DFT results

| crystal | space group | case | lab value | theory | remark | result |
|---|---|---|---|---|---|---|
| Mo1 S6 Ta1 W1 | Cm | - | - | DFT (LDA) | - | electronic density of states near the Fermi level (within about 0.2 eV) 0.309 states/eV per atom |
| Mg7 Se5 Te2 | R3m | - | - | hybrid DFT (HSE06) | - | theoretical smallest direct gap 2.453 eV |
| TaZr2Ru4Ge2Si2 | Immm | - | - | BLYP | - | theoretical energy gap 0.0 eV |
| Mg3ZnO4 | Pmmm | +2% biaxial strain in the (100) plane, other dimensions held | - | DFT-PBEsol | - | E_strain 8.808 meV per atom; half-trace of the in-plane stress tensor (compression negative) 7.551 GPa |
| Hf1 Si4 Ti3 | Pmmm | - | - | WC | - | theoretical energy gap 0.0 eV |
| Pd3 Pt3 Sc1 Y5 | Imm2 | - | - | MACE-MPA-0 (machine-learned potential) | - | formation energy from the elements -1.0 eV atom⁻¹ |
| Mg3CdSn2Se6 | P4mm | - | - | MACE-MPA-0 (machine-learned potential) | doubtful: it includes the strain energy of another functional's geometry | formation energy from the elements -0.6 eV atom⁻¹ |
| Ag2 Ge1 Si1 Sr1 | I4mm | - | - | DFT-PBEsol | - | lattice constant a 4.379 Å; c-axis lattice parameter 10.52 Å; ρ_calc 6.652 g cm⁻³; average nearest-neighbor distance 2.649 Å |
| Cd1 Pb3 Se4 | I4/mmm | - | - | DFT (r2SCAN) | - | average volume per atom 28 Å³/atom |
| Au3 S3 Sc3 Se1 Te2 | Cm | - | - | DFT-PBEsol | - | theoretical energy gap 0.2 eV |
| D024 HfPd3 | P63/mmc | - | volume = 15.57 Å³/atom (diffraction) | DFT (LDA) | - | average volume per atom 15 Å³/atom |
| Bi4 Li1 O14 Ta3 | C2/c | - | - | MACE-MPA-0 (machine-learned potential) | - | average volume per atom 14 Å³/atom |
| In2 O3 | C2/m | under 10 GPa | - | DFT (r2SCAN) | - | hole effective mass mh* harmonically averaged over directions 1.199 mₑ |
| Au2CdSiS3Se | Cm | - | - | DFT (r2SCAN) | doubtful: two programs disagree under PBEsol | Im(ñ) at 589 nm 0.189 |
| Mg2Mn2S3Te | R3m | - | - | PET-OMat-S (machine-learned potential) | without LO-TO splitting | highest Γ-point phonon frequency 355 cm^-1 |
| Cu2 Fe1 O8 Ru1 | I-4 | - | - | DFT (r2SCAN) | - | net spin moment 0.1 μ_B/atom |
| S | Pnnm | - | a = 4.725, b = 9.104, c = 14.532 Å (diffraction, on the paper's own axes) | r2SCAN+D3(BJ) | doubtful | lattice constant a 4.628 Å |
| Sr3WS6 | C2/m | - | - | CAM-B3LYP | - | lowest photon energy hν with α ≥ 10 μm⁻¹ 3.917 eV; reflectivity at 589 nm 19.35 %; index of refraction at 589 nm 2.571; Im(ñ) at 589 nm 0.000; index of refraction at 193 nm 1.620; Im(ñ) at 193 nm 0.128 |
| Ga1 N4 Sc1 Y2 | Cmmm | lattice fixed to that of Y2ScInN4 | - | hybrid DFT (HSE06) | - | theoretical smallest direct gap 1.668 eV |
| Hf3 Mg1 N1 | Pm-3m | - | - | hybrid DFT (HSE06) | doubtful: it includes the strain energy of another functional's geometry | formation energy from the elements -0.7 eV atom⁻¹ |
| Sc8Si | I4/mmm | - | - | MACE-MPA-0 (machine-learned potential) | - | average volume per atom 22 Å³/atom |
| Fe3 Ga4 Ru1 | P4/mmm | - | - | vdW-DF2 | - | average volume per atom 14 Å³/atom |
| Pt1 Si1 Ti1 | P63mc | - | - | HSEsol | doubtful: it includes the strain energy of another functional's geometry | relative energy vs. the Pnma polymorph 87.26 meV per atom |
| Cu2 Ge3 Rh1 Sc3 | Amm2 | - | - | DFT-PBEsol | - | electronic density of states near the Fermi level (within about 0.2 eV) 0.539 states/eV per atom |